Computed values

vdW-DF2 gives MoW2TaP4 (Pmm2) a formation enthalpy of -0.34 eV atom⁻¹.
r2SCAN+D3(BJ) predicts that CaGeO3 perovskite (Pnma) (under biaxial strain of -0.75% in the (100) plane) has an energy relative to the unstrained structure of 1.499 meV per atom and a mean in-plane stress σ_∥ (positive = tensile) of -3.158 GPa.
PET-OMat-S (machine-learned potential) gives HgCPN (P21/m) (remark: doubtful: it includes the strain energy of another functional's geometry) a formation enthalpy of 0.28 eV atom⁻¹.
TASK predicts that Ga3B4Sb7 (R3m) has a calculated band gap of 0.00 eV.
vdW-DF-cx predicts that Sc2N (P-3m1) (on the lattice of Sc2O) has a mean density of states in a window of roughly ±0.2 eV centred on E_F of 0.926 states/eV per atom and a Fermi velocity averaged over the Fermi surface of 2.432 10⁵ m/s.
DFT (r2SCAN) predicts that Au5Si (P-62m) has a mean atomic volume of 17.1 A^3/atom.
DFT-PBEsol gives ZnMgGe (F-43m) a lowest zone-centre optic mode frequency (negative when imaginary) of 171.4 1/cm and an electronic MFP λ_e (T = 300 K) of 13.90 nm.
bond-order (force field) gives sphalerite-type CdTe (uniaxially strained by +0.8% along [110]) a mean atomic volume of 34.2 A^3/atom. As measured, unstrained CdTe (F-43m) has a volume of 34.01 Å³/atom (diffraction).
r2SCAN+D3(BJ)-ATM predicts that SrCaO2 (I41/amd) has a m_e* of 0.54 m0.
WC gives PtCo3Sc2 (R-3m) a calculated band gap of 0.00 eV.
PET-OMAD-S (machine-learned potential) predicts that MoNb2TaP4 (P3m1) has a G_H of 106.3 GPa, a Hill-averaged Young's modulus of 268.6 GPa, a C11 of 258.4 GPa, a C12 of 115.1 GPa, a C13 of 156.8 GPa and a C33 of 383.9 GPa.
r2SCAN+D3(BJ) predicts that PtO2 (P63mc) (+2% biaxial strain in the (0001) plane) has an energy relative to the unstrained structure of 12.75 meV per atom and a mean in-plane stress σ_∥ (positive = tensile) of 8.789 GPa.